Calculations on Y4B5C4 in Immm with DFT (r2SCAN) yield a formation energy of -0.56 eV/atom.
Calculations on PbSrS2 in R-3m with vdW-DF-cx yield a formation energy of -1.42 eV/atom.
With DFT (r2SCAN), we obtain for GaInCa in P6_3mc a formation energy of -0.58 eV/atom.
With DFT (r2SCAN), we obtain for Be2Pt2Os3Tc in P4mm a formation energy of -0.30 eV/atom.
Calculations on InLiI in P-1 with DFT (r2SCAN) yield a formation energy of -0.84 eV/atom.
Calculations on Sr2I3Br in P2_1 with r2SCAN+rVV10 yield a formation energy of -2.05 eV/atom.
Calculations on BaMgH4 in Cmcm with r2SCAN+rVV10 yield a formation energy of -0.53 eV/atom.
With DFT (r2SCAN), we obtain for Co2Rb3H9 in C2/m a formation energy of -0.13 eV/atom.
With DFT (PBE), we obtain for Hg3Ge in R-3m a formation energy of 0.13 eV/atom.
Calculations on Bi2Ni2TiMg in I-42d with r2SCAN+rVV10 yield a formation energy of -0.33 eV/atom.
Calculations on rock-salt CsBr in Fm-3m with r2SCAN+rVV10 yield a formation energy of -2.02 eV/atom. Experiment gives CsBr (Pm-3m) a formation enthalpy of -97.64 kcal/mol (298 K).
With DFT (r2SCAN), we obtain for filled skutterudite Pt4LaGe12 a formation energy of -0.42 eV/atom.
Calculations on CaLiSi in Immm with DFT (r2SCAN) yield a formation energy of -0.30 eV/atom.
With DFT (r2SCAN), we obtain for Mg2OsH6 in Fm-3m a formation energy of -0.40 eV/atom.
With DFT (r2SCAN), we obtain for Ba3AsBr3 in P2/m a formation energy of -2.15 eV/atom.
Calculations on AlCuGeTe4 in I-4 with r2SCAN+rVV10 yield a formation energy of -0.25 eV/atom.
With DFT (r2SCAN), we obtain for TlHg2Y in P4/mmm a formation energy of -0.36 eV/atom.
With DFT (r2SCAN), we obtain for TiPN3 in Pmc21 a formation energy of -1.00 eV/atom.
Calculations on Au2Ca in P6/mmm with DFT (r2SCAN) yield a formation energy of -0.75 eV/atom.
Calculations on AlMgLiO3 in C2/m with hybrid DFT (HSE06) yield a formation energy of -2.81 eV/atom.
Calculations on LiAlF4 in Cmc21 with DFT (r2SCAN) yield a formation energy of -3.60 eV/atom.
With DFT (PBE), we obtain for In6AcBa in Fm-3m a formation energy of -0.34 eV/atom.
With DFT (PBEsol), we obtain for PtMg5Y in P4/mmm a formation energy of -0.32 eV/atom.
With DFT (r2SCAN), we obtain for Zr3As2S in R-3m a formation energy of -1.44 eV/atom.
With hybrid DFT (HSE06), we obtain for paraelectric NbLiO3 a formation energy of -2.63 eV/atom. Measurements on NbLiO3 (hexagonal, R3c) find a formation enthalpy of -1365.2 kJ/mol (298 K).
Calculations on NiLi2P2 in I-4m2 with DFT (r2SCAN) yield a formation energy of -0.58 eV/atom.
With DFT (r2SCAN), we obtain for GaPd in P2_13 a formation energy of -0.66 eV/atom. Measurements on it find a formation enthalpy of -0.742 eV per atom (give or take 0.024, by high-temperature direct synthesis calorimetry).
With DFT (r2SCAN), we obtain for AlNbTa6 in R-3m a formation energy of -0.07 eV/atom.
Calculations on half-Heusler CuMgSb with DFT (r2SCAN) yield a formation energy of -0.34 eV/atom.
Calculations on VLi2NaO4 in I-42m with r2SCAN+rVV10 yield a formation energy of -2.50 eV/atom.
Calculations on Na2Ge2Si2O7 in P-3 with r2SCAN+rVV10 yield a formation energy of -2.36 eV/atom.
Calculations on BaNdO(BO3) in Amm2 with DFT (r2SCAN) yield a formation energy of -3.23 eV/atom.